Simulation summary

monoclinic Sr2ScSbO6 in C2/m by MACE-MPA-0 (machine-learned potential) -> volume 13 Å³ per atom
orthorhombic NbPd3 in Fmmm by HSE06 -> volume 15 Å³ per atom [measured: NbPd3 (I4/mmm): volume = 14.90 Å³/atom (diffraction)]
tetragonal Ni2AuCd in P4/mmm, +0.5% uniaxial strain along [100] by r2SCAN -> volume 14 Å³ per atom
BaCdAu2Zn in F222 by optPBE-vdW -> volume 25 Å³ per atom
cubic K2SBr6 in Fm-3m by r2SCAN -> volume 31 Å³ per atom
hexagonal TaNiP in P6_3/mmc by PBEsol -> volume 13 Å³ per atom
chalcopyrite AgGaTe2, +1.5% biaxial strain in the (110) plane by HSE06 -> volume 31 Å³ per atom [measured: unstrained AgGaTe2 (I-42d): volume = 29.51 Å³/atom (diffraction)]
trigonal Al3P2Sb in P3m1, -1.6% uniaxial strain along [11-20] by mBEEF -> volume 23 Å³ per atom
SnSi2O6 in Ima2 by rigid-ion Morse (force field) -> volume 14 Å³ per atom
tetragonal Ta2NbSn2 in P4/mbm by r2SCAN -> volume 20 Å³ per atom
monoclinic Pt3S4Se2 in C2/m by HSE06+D3(BJ) -> volume 18 Å³ per atom
monoclinic BeCd3Te3S in Cm by PBEsol -> volume 28 Å³ per atom
orthorhombic Ga2O3 in Pbcn, -1% biaxial strain in the (100) plane by r2SCAN -> volume 9 Å³ per atom [measured: unstrained Ga2O3 (C2/m): volume = 10.44 Å³/atom (273 K, diffraction)]
trigonal ordered Mo0.5W0.5SiC2 in P3m1 by r2SCAN -> volume 11 Å³ per atom
hexagonal NaLuO2 in P6_3/mmc, -2% uniaxial strain along [1-100] by r2SCAN+rVV10 -> volume 13 Å³ per atom
Li2BaSbP in I4mm by r2SCAN -> volume 24 Å³ per atom
monoclinic InB3N4 in Pm by sX-LDA -> volume 8 Å³ per atom
tetragonal CaMnSn in P4/nmm by r2SCAN -> volume 25 Å³ per atom [measured: volume = 25.16 Å³/atom (diffraction)]
trigonal Ta2Nb2CN in P3m1, +2% biaxial strain in the (11-20) plane by PBEsol -> volume 14 Å³ per atom
Mg6SeTe5 in R3, +2% biaxial strain in the (10-10) plane by HSE06 -> volume 33 Å³ per atom
Cu6SnMoSe4S4 in Imm2 by PBEsol -> volume 20 Å³ per atom
Sr2Au2MgO2Se2 in I4/mmm by PBEsol -> volume 18 Å³ per atom
rhombohedral ordered GaP0.2Sb0.8 in R3m by LDA -> volume 26 Å³ per atom
hexagonal CaZnAl in P-62m by PET-MAD-S 1.6 (machine-learned potential) -> volume 21 Å³ per atom